According to r²SCAN, Ag2CdGeO3Se (Cm) has a density of 6.478 g/cm³, a mean distance to the nearest neighbour of 2.031 Å, a lattice constant a of 7.232 Å, a lattice constant b of 6.944 Å, a lattice constant c of 6.143 Å and a β of the conventional cell of 118.7 °.
Measurements on AgGaS2 (I-42d) find a volume of 21.30 Å³/atom (diffraction). At the r²SCAN level, tetragonal AGS (AgGaS₂) (P4̄m2) shows a volume of 21.4 Å³/atom.